1. calcium stannate (CaSnO3) [R-3], (10-11) surface, 9.1 Å thick: HSE06 hybrid DFT ionization potential 6.03 eV [experiment: CaSnO3 (Pnma): ionisation energy = 8.305 eV (film, 12 nm, in situ UPS)]
2. SbSeCl [P3m1], atomically thin sheet, 3L: DFT-LDA (remark: doubtful) ionization potential 4.60 eV
3. LiBaGaP2 [C2/m], (001) surface, 8.3 Å film: HSE06 hybrid DFT ionization potential 3.41 eV
4. cristobalite-type germanium dioxide(001) surface [P4_12_12], 9.0 Å thick: HSE06 hybrid DFT ionization potential 9.18 eV
5. YScCu2O4(11-20) surface [P-3m1], 6.7 Å thick: r2SCAN+rVV10 ionization potential 4.18 eV
6. CdSnAsSb [Cc], (010) surface, 9.0 Å film: r2SCAN meta-GGA ionization potential 5.02 eV
7. Hf2ZrS4Se2, V substituting for Zr in a sheet, 1 in 4: r2SCAN+rVV10 ionization potential 6.39 eV
8. La2GeS5(100) surface [Pbam], 3.9 Å thick: optB88-vdW ionization potential 6.07 eV
9. Pb4SnTe5(001) surface [I4/mmm], 16.0 Å thick: r2SCAN meta-GGA ionization potential 4.46 eV
10. Rb2LiIrH6 [P-3m1], (11-20) surface, 11.8 Å film: DFT (PBEsol) ionization potential 4.09 eV
11. Pb3SnSe3Te [P4mm], (110) surface, 12.6 Å film: HSE06 hybrid DFT ionization potential 4.16 eV
12. Zr2Pt3Se10 [C2/m], atomically thin sheet, 1 ML: rVV10 ionization potential 5.43 eV
13. ordered Mg0.2Cd0.8S(100) surface [I-4m2], 4.1 Å thick: HSE06 hybrid DFT ionization potential 6.64 eV
14. lutetium oxide (Lu2O3) [R-3c], (0001) surface, 7.4 Å thick: DFT (PBEsol) ionization potential 3.84 eV
15. Mg2ZnO3(010) surface [Ama2], 11.9 Å thick: HSE06 hybrid DFT ionization potential 6.61 eV
16. CsSnFBr2(010) surface [P2_1/m], 13.1 Å thick: HISS+SOC (remark: doubtful: the cells may differ in a second way, such as a distortion that only some of them made, so their differences needn't come from the stated change) ionization potential 6.23 eV
17. SnZrS3(010) surface [Pnma], 5.5 Å thick: SG4 ionization potential 5.67 eV
18. NpCl3 [P63/m], (0001) surface, 8.4 Å film: HSEsol ionization potential 6.10 eV
19. SrHN [Cmcm], (010) surface, 12.6 Å film: HISS ionization potential 3.19 eV
20. Sn3Se2S4 [P-1], atomically thin sheet, 2L: HSE06@PBE ionization potential 6.95 eV
21. MgSc2MnO6(11-20) surface [R-3], 7.9 Å thick: r2SCAN meta-GGA ionization potential 5.96 eV
22. AcCuF6(11-20) surface [R-3m], 3.6 Å thick: HSE06 hybrid DFT ionization potential 10.25 eV
23. Ca3STe2 [P63/mmc], (10-10) surface, 7.3 Å film: r2SCAN meta-GGA (remark: doubtful: the cells may differ in a second way, such as a distortion that only some of them made, so their differences needn't come from the stated change) ionization potential 4.09 eV
24. ordered ZnSe0.2Te0.8(010) surface [Cm], 8.5 Å thick: r2SCAN meta-GGA ionization potential 5.54 eV